Formula & Space group & Case & Functional & Remark & Result & experiment \\
\hline
4H-SrMnO3 & P63/mmc & - & DFT (PBE) & not the ground state & atomic volume 12.1 Å3/atom & volume = 11.64 Å³/atom (diffraction) \\
zincblende BP & - & - & DFT (PBE) & - & lattice constant a 4.546 Å; density 2.954 g/cm³; average nearest-neighbor distance 1.969 Å; average distance d_avg from P to the 4 nearest atoms 1.969 Å & a = 4.538 Å (sphalerite, 298 K, low-temperature form), density = 2.97 g/cm³ (cubic) \\
WVO4 & #65 & (010)-oriented surface, thickness t = 3.4 Å & DFT (PBE) & - & average nearest-neighbor distance 1.942 Å; separation of the film's two opposite outermost atomic planes 2.600 Å; shortest nearest-neighbor distance 1.933 Å & - \\
MnBi2Te4 & #166 & sheet, N = 2 layers & PBE+D3(BJ) & - & cleavage energy 0.45 J m-2 & - \\
InGaZnO4 & #160 & Pb dopant on a Ga site, 1 in every 4 substituted & PBE+D3 & doubtful & net magnetic moment of the simulation cell (spin only) 0.001 μB; highest spin magnetic moment among all atomic sites 0.000 μB & - \\
BiAsO4 & I41/a & (001) surface, 5.9 Å film & RPBE & - & IP 7.16 eV & - \\
Pb3ZrHf2O9 & Amm2 & - & optB86b-vdW & - & directional harmonic mean hole mass ⟨1/mh*⟩⁻¹ 0.586 m_e & - \\
rutile GeO2 & #136 & (001)-oriented surface, thickness t = 5.8 Å & PBE+D3(BJ) & - & IP 8.06 eV & - \\
CuAlCr4S8 & #119 & Ni dopant on a Cr site, 1 in every 8 substituted & DFT (PBE) & - & highest spin magnetic moment among all atomic sites 2.652 μB & - \\
Cd2HgS2Se & #156 & - & DFT (PBE) & - & atomic volume 27.6 Å3/atom & - \\
PdF2-type MgF2 & - & - & DFT (PBEsol) & - & atomic volume 10.0 Å3/atom & MgF2 (P42/mnm): volume = 10.88 Å³/atom (diffraction) \\
ZrTi2N3 & C2/m & - & DFT (PBE) & - & lattice constant a 5.370 Å; lattice parameter b 9.299 Å; unit-cell parameter c 3.094 Å & - \\
orthorhombic PbO & - & sheet, layer number N = 1 & r²SCAN+rVV10 & - & IP 5.08 eV & - \\
GeSiCSn & P3m1 & (11-20) surface, 3.7 Å film & DFT (PBEsol) & - & E_surf 0.85 J m-2 & - \\
ZrMoIr2Si2 & #26 & (010)-oriented surface, thickness t = 7.2 Å & MACE-MPA-0 (machine-learned potential) & - & E_surf 2.36 J m-2 & - \\
BaHgO2 & #166 & (11-20)-oriented surface, thickness t = 4.2 Å & DFT (PBE) & - & IP 4.66 eV & - \\
Fe3Co2Ni & #164 & Cu dopant on a Ni site, 1 in every 6 substituted & PET-OMat-S (machine-learned potential) & - & substitutional energy 0.37 eV & - \\
Ru & - & substitutional Au, doped with 6.25% gold & r²SCAN+SOC & - & DOS near EF (about ±0.4 eV) 0.863 states/eV per atom & - \\
W2MoGe2Si4 & Fmm2 & neutral Si vacancy (next to 2 Ge, 3 Mo, 3 Si and 2 W), 27-atom cell, from the pure elements & LAK & doubtful: it includes the strain energy of another functional's geometry & defect formation enthalpy ΔHf 2.35 eV & - \\
Ni3C & R-3c & (10-10) surface, 5.2 Å film & DFT (PBEsol) & doubtful & DOS near EF (about ±0.2 eV) 0.648 states/eV per atom & - \\
ordered Hf0.6Zr0.4N & #166 & - & DFT-LDA & - & DOS near EF (about ±0.4 eV) 0.304 states/eV per atom & - \\
PtPdNi2Si2 & #156 & (11-20)-oriented surface, thickness t = 5.8 Å & DFT (PBEsol) & - & electron work function 4.90 eV & - \\
ordered Cd0.5Zn0.5Se & #8 & (010)-oriented surface, thickness t = 6.2 Å & HSE06 hybrid DFT & - & IP 6.39 eV & - \\
GaP & - & (110)-oriented surface, thickness t = 17.3 Å & DFT (PBEsol) & - & electron affinity 4.33 eV & electron affinity = 3.45 eV (single crystal, (110) face, cleaved surface, approximate preliminary value, photoemission) \\
PdAuSn8 & #21 & (010)-oriented surface, thickness t = 11.6 Å & PET-OMat-S (machine-learned potential) & - & E_surf 0.30 J m-2 & - \\
HgZn7S6Te2 & #156 & neutral Zn vacancy defect (site 1 of 7), calculated in a cell of 48 atoms & DFT (PBEsol) & - & theoretical energy separation between the highest filled and lowest empty states 0.000 eV & - \\
As2S3 & - & neutral S vacancy defect (site 2 of 2) in a sheet, calculated in a cell of 30 atoms & DFT (PBEsol) & - & geometric thickness (center to center of the outermost atoms) 3.013 Å; mean radial displacement of the defect's first coordination shell (positive outward) -0.199 Å; largest displacement of a host atom 0.821 Å & - \\
ZrSn3S8 & #12 & - & PBE+D3(BJ) & - & lattice constant a 23.88 Å; lattice parameter b 3.654 Å; unit-cell parameter c 6.370 Å & - \\
Mg4HfN4 & #215 & O dopant on a N site, 1 in every 16 substituted & revTPSS & doubtful: it includes the strain energy of another functional's geometry & substitutional energy -1.86 eV & - \\
CdSiN2 & #160 & (11-20)-oriented surface, thickness t = 9.4 Å & PET-MAD-S 1.6+D3(BJ) (machine-learned potential) & - & E_surf 0.59 J m-2 & - \\
In4GaPAs4 & #119 & - & HSE06 hybrid DFT & - & theoretical minimum direct band gap 0.738 eV & - \\
CuSn4 & #68 & (110)-oriented surface, thickness t = 8.3 Å & DFT (PBEsol) & - & average nearest-neighbor distance 2.654 Å; separation of the film's two opposite outermost atomic planes 7.114 Å; shortest nearest-neighbor distance 2.629 Å & - \\